{"compound": "Li3Tl2I5", "space_group": "C2/m", "method": "HSE", "calculated least direct gap [eV]": 3.75, "calculated band gap with spin-orbit coupling [eV]": 3.20, "calculated least direct gap with spin-orbit coupling [eV]": 3.30}
{"compound": "RuOF2", "space_group": "P2_1", "method": "r²SCAN", "energy above hull [meV/atom]": 91, "cohesive energy [eV/atom]": 4.29, "density [g/cm³]": 5.62}
{"compound": "Sr3NbV2O9", "space_group": "P2", "method": "r2SCAN+U", "bulk modulus [GPa]": 173}
{"compound": "La2Ga5Al", "space_group": "Amm2", "method": "r²SCAN", "states at the Fermi level [per eV per atom]": 0.30}
{"compound": "V6GeSb", "space_group": "Pm-3", "method": "r²SCAN", "mean Bader basin volume (V) [Å³]": 12.0, "mean Bader basin volume (Ge) [Å³]": 18.5, "mean Bader basin volume (Sb) [Å³]": 22.2}
{"compound": "Cu2TiS3", "space_group": "Cc", "method": "r2SCAN + spin-orbit coupling", "valence spin splitting [meV]": 9, "conduction spin splitting [meV]": 11}
{"compound": "ScRhPdGa", "space_group": "I-4m2", "method": "r²SCAN", "electrons per atom (filled shells, Ga 4s)": 1.2, "band centre from the Fermi level (filled shells, Ga 4s) [eV]": -7.16, "electrons per atom (filled shells, Ga 4p)": 2.3, "band centre from the Fermi level (filled shells, Ga 4p) [eV]": -3.49}
{"compound": "Na2Sr2US6", "space_group": "C2/m", "method": "r2SCAN+rVV10", "electron density of states mass [m_e]": 32, "effective density of conduction states at 300 K [per cm³]": 4.6e+21, "distance to the next conduction band [eV]": 0.29, "hole mass [m_e]": 2.0, "hole density of states mass [m_e]": 4.2, "effective density of valence states at 300 K [per cm³]": 2.2e+20}
{"compound": "Ti4AlGe7", "space_group": "I-4m2", "method": "r²SCAN", "formation energy [eV/atom]": -0.45}
{"compound": "LaZn3P3", "space_group": "Pnma", "method": "r2SCAN + spin-orbit coupling", "r2SCAN gap with the coupling [eV]": 0.37, "experiment": "LaZn3P3 (hexagonal ScAl3C3-type, P63/mmc): band gap 0.4 eV (powder, UV-Vis diffuse reflectance)"}
{"compound": "CuIn3Se5", "space_group": "P1", "method": "r2SCAN+rVV10", "formation energy [eV/atom]": -0.61}
{"compound": "CaInVCl6", "space_group": "P312", "method": "r2SCAN+U+rVV10 shifted to the HSE06 gap", "refractive index at long wavelengths": 1.89, "electronic permittivity": 3.56, "refractive index at 589 nm": 1.93, "birefringence at long wavelengths": 0.010, "birefringence at 589 nm": 0.176, "onset of direct absorption at 1 per μm [eV]": 1.82}
{"compound": "Sc2Pt2In", "space_group": "Immm", "method": "r²SCAN", "plasma frequency [eV]": 3.95, "rms Fermi velocity [×10⁵ m/s]": 4.97, "resistivity times mean free path [×10⁻¹⁶ Ω m²]": 17.8, "lowest plasma frequency [eV]": 2.22, "highest plasma frequency [eV]": 5.22, "resistivity times mean free path along best axis [×10⁻¹⁶ Ω m²]": 11.5}
{"compound": "InAl2Br8", "space_group": "C2/m", "method": "r2SCAN+rVV10", "largest spin moment within a sphere [μB]": 0.32}
{"compound": "Ba3O2At2", "space_group": "C2/m", "method": "r2SCAN shifted to the HSE06 gap + spin-orbit coupling", "refractive index at long wavelengths": 2.01, "electronic permittivity": 4.06, "refractive index at 589 nm": 2.09, "birefringence at long wavelengths": 0.102, "birefringence at 589 nm": 0.123, "Abbe number": 19}
{"compound": "Ba2Ca3Pd2", "space_group": "C2/m", "method": "r²SCAN", "mean Bader charge (Ba) [e]": 0.84, "mean Bader charge (Ca) [e]": 0.92, "mean Bader charge (Pd) [e]": -2.21}
{"compound": "C9H16N3O2P", "space_group": "P2_1", "method": "r2SCAN+rVV10", "energy above hull [meV/atom]": 236, "cohesive energy [eV/atom]": 4.43, "density [g/cm³]": 1.49}
{"compound": "Li2PbGeBr6", "space_group": "R3", "method": "r2SCAN+rVV10", "electrons per atom (filled shells, Pb 6s)": 2.0, "band centre from the valence band top (filled shells, Pb 6s) [eV]": -6.75, "electrons per atom (filled shells, Pb 6p)": 1.4, "electrons per atom (filled shells, Ge 4s)": 1.9, "band centre from the valence band top (filled shells, Ge 4s) [eV]": -6.01, "electrons per atom (filled shells, Ge 4p)": 1.6}
{"compound": "BaAuSn", "space_group": "Imm2", "method": "r²SCAN", "reflectance (450 nm) [%]": 51, "reflectance (550 nm) [%]": 52, "reflectance (633 nm) [%]": 50, "reflectance (650 nm) [%]": 49}
{"compound": "ScAuZnIn", "space_group": "F-43m", "method": "r²SCAN", "states at the Fermi level per eV per atom of its element (Sc 3d)": 0.52, "states at the Fermi level per eV per atom of its element (Au 5d)": 0.054, "states at the Fermi level per eV per atom of its element (Zn 3d)": 0.005, "states at the Fermi level per eV per atom of its element (In 5s)": 0.027, "states at the Fermi level per eV per atom of its element (In 5p)": 0.20}
{"compound": "CaSc2Pd4Zn", "space_group": "R-3m", "method": "r²SCAN", "remark": "metallic, and in good metals electrons carry most of the heat", "bulk over shear modulus": 2.74, "longitudinal sound speed [km/s]": 3.71, "transverse sound speed [km/s]": 1.84, "mean sound speed [km/s]": 2.06, "Debye temperature [K]": 235, "minimum lattice thermal conductivity [W/(m K)]": 0.60}
{"compound": "CeZr2GeO8", "space_group": "I-42m", "method": "r²SCAN", "hole mass (in the ab plane) [m_e]": 3.5, "hole mass (along c) [m_e]": 0.99}
{"compound": "Y5O4F7", "space_group": "C2", "method": "r2SCAN shifted to the HSE06 gap", "onset of direct absorption at 1 per μm [eV]": 7.42, "calculated onset above band gap [eV]": 0.42, "onset of direct absorption at 10 per μm [eV]": 7.67, "direct absorption at 589 nm [per μm]": 0.00, "efficiency of an ideal solar cell 0.5 μm thick by direct absorption [%]": 0.0}
{"compound": "Pb4SnF10", "space_group": "R-3m", "method": "r²SCAN", "formation energy [eV/atom]": -2.50}